Computed values

LaAuSb2 (space group P4/nmm), on the lattice of LaCoSb2
functional: DFT-PBEsol
lowest optical phonon at the zone centre (negative if imaginary): 51.17 cm⁻¹

CuNaSc2O4 (space group R-3m, rhombohedral), 1:1 superlattice
functional: DFT-PBEsol
remark: doubtful
hole mass (harmonic mean over directions): 5.631 m_e

Ba2BiTaO6 (space group R-3), -1% biaxial strain in the (10-10) plane
functional: hybrid DFT (HSE06)
remark: doubtful: the cells may differ in a second way, such as a distortion that only some of them made, so their differences needn't come from the stated change
calculated band gap: 3.4 eV
experiment: Ba2BiTaO6 (R-3): band gap 3.2 eV (film, 40 nm, optical absorption)

In4Cu3 (space group Cmmm, orthorhombic)
functional: PET-OMAD-S (machine-learned potential)
bulk modulus: 72 GPa

MgBeZn2O4 (space group I-42m)
functional: hybrid DFT (HSE06)
energy of formation: -2.1 eV/atom

Sn3PdSr (space group Fmm2, orthorhombic)
functional: hybrid DFT (HSE06)
density of states within about 0.4 eV of the Fermi level: 0.280 states/eV per atom

GeAsSe (space group Pnna, orthorhombic), biaxially strained by -3% in the (001) plane
functional: HSE06+D3(BJ)
calculated band gap: 2.6 eV

Al4Ir5Ge (space group P4/mmm, tetragonal), uniaxial strain ε = +2% along [110]
functional: DFT-PBEsol
density of states within about 0.2 eV of the Fermi level: 0.367 states/eV per atom
uniaxial stress, positive in tension: 3.763 GPa

Tl2YLaS4 (space group P2/m, monoclinic), biaxially strained by +2.4% in the (001) plane
functional: hybrid DFT (HSE06)
calculated smallest direct gap: 2.650 eV

Al3Ga2InSb6 (space group P3m1, trigonal), +2% biaxial (11-20) strain at constant perpendicular cell length
functional: DFT (LDA)
energy relative to the unstrained cell: 8.742 meV/atom
mean in-plane stress, positive in tension: 2.277 GPa

In4AlPAs4 (space group Imm2), at 3 GPa
functional: DFT-PBEsol
calculated band gap: 0.4 eV

AgNCO (space group P2_1/m, monoclinic)
functional: DFT (LDA)
lowest optical phonon at the zone centre (negative if imaginary): 31.33 cm⁻¹

Ni4AgZr (space group F-43m, cubic)
functional: DFT-PBEsol
lowest optical phonon at the zone centre (negative if imaginary): 135.2 cm⁻¹

Mn3LiS4F2 (space group P-3m1, trigonal)
functional: rVV10
elastic constant C13: 22.89 GPa
elastic constant C33: 47.26 GPa
elastic constant C44: 11.88 GPa
largest spin moment on one atom: 4.010 μB
Poisson's ratio (Hill average): 0.329

TaIrSn (space group F-43m)
functional: hybrid DFT (HSE06)
bulk modulus: 204 GPa

AlInTaHf (space group P4mm, tetragonal)
functional: DFT-PBEsol
energy of formation: -0.2 eV/atom

WMo3N4 (space group P-6m2, hexagonal), uniaxial strain ε = +1.6% along [11-20]
functional: PET-OMat-S (machine-learned potential)
lowest optical phonon at the zone centre (negative if imaginary): 128.3 cm⁻¹

Ag4CaP2 (space group Cmmm, orthorhombic), biaxially strained by -1.6% in the (001) plane
functional: DFT-PBEsol
remark: without LO-TO splitting
top optical phonon: 416 cm-1

Bi4Te4I3Cl (space group Cm)
functional: DFT (LDA)
hole mass (harmonic mean over directions): 0.538 m_e

SiNH6F (space group R3m)
functional: HSE06+D3
calculated band gap: 6.6 eV

YBO2S (space group Cmc2_1, orthorhombic)
functional: r²SCAN+D3(BJ)
volume: 18 Å³/atom

RbLiPdF6 (space group P312)
functional: DFT (r2SCAN)
remark: doubtful
mean electron mass: 6.75 m_e

VTiB4 (space group Immm, orthorhombic)
functional: PET-OMat-S (machine-learned potential)
volume: 8 Å³/atom

RhEuSi (space group P4/nmm, tetragonal)
functional: DFT (r2SCAN)
energy of formation: -0.9 eV/atom

Bi2TaNbO8 (space group P2)
functional: mBEEF
volume: 13 Å³/atom

CdZnPt2Sr (space group I-4m2, tetragonal)
functional: PET-OMAD-S (machine-learned potential)
energy of formation: -0.5 eV/atom

antiperovskite InCo3N
functional: HSE12s
calculated band gap: 0.0 eV

AlSc2RhS6 (space group R-3, rhombohedral)
functional: DFT (LDA)
remark: doubtful
hole mass (harmonic mean over directions): 0.765 m_e

NiCu2SiO4 (space group P2/m, monoclinic), uniaxial strain ε = +0.8% along [001]
functional: DFT-PBEsol
remark: without LO-TO splitting
top optical phonon: 761 cm-1

Nb2Au3 (space group Immm)
functional: hybrid DFT (HSE06)
remark: without LO-TO splitting
top optical phonon: 200 cm-1

Cs3KH4 (space group Pm-3m)
functional: DFT (r2SCAN)
mean electron mass: 0.54 m_e

CdMgSrN2 (space group I4mm, tetragonal)
functional: DFT (r2SCAN)
density: 4.827 g/cm³
mean distance to the nearest neighbour: 2.138 Å
lattice constant a: 3.618 Å
lattice constant c: 13.27 Å
mean distance from the Cd site to its 2 nearest neighbours: 2.048 Å